Simulation summary

According to MACE-MPA-0 (machine-learned potential), CoMoAs₂ (P6₃/mmc, no. 194) has a heat of formation of -0.27 eV per atom.

Experiment gives undoped LiNb3O8 (P21/c) a band gap of 3.89 eV (powder, optical absorption edge). According to HSE06, Pb substituting for Li in LiNb3O8 (Cmcm) (1 in 4) has a theoretical widest band gap in the vicinity of the Fermi level of 3.716 eV and a theoretical highest occupied to lowest unoccupied eigenvalue gap of 0.000 eV.